DFT-HSE06 predicts that Sr₃PbGa₈S₁₆ (Fddd) has a calculated band gap of 4.0 eV. DFT-HSE06 gives CsAlO(TeO3) (Pna21) a calculated band gap of 4.9 eV. rev-vdW-DF2 gives SiAsS (P1̄) a calculated band gap of 1.3 eV. DFT-HSE06 gives SrGe (Pnma) a calculated band gap of 0.0 eV. DFT-HSE06 gives AgGePH₃I₂Br (Cc) a calculated band gap of 2.6 eV. DFT-r2SCAN gives ScW₂Mo (F4̄3m) a calculated band gap of 0.0 eV. r2SCANh predicts that Zn₈TlAl₇As₈S₈ (R3m) has a calculated band gap of 1.9 eV. DFT-HSE06 gives PbLa₆HfO₁₂ (R3̄) a calculated band gap of 4.0 eV. DD-r2SCANH with spin-orbit coupling predicts that RaHgTe2 (I4/mcm) has a calculated band gap of 2.1 eV. r2SCAN+rVV10 gives CdSn₄Te₅ (Immm) a calculated band gap of 0.0 eV. DD-r2SCANH with spin-orbit coupling gives RbCuZnS₂ (I4̄m2) a calculated band gap of 3.2 eV. DFT-HSE06 gives LiNb₃O₈ (P2₁/c) a calculated band gap of 4.6 eV. In experiments on LiNb3O8 (P21/c), the band gap is 3.71 eV (powder, diffuse reflectance).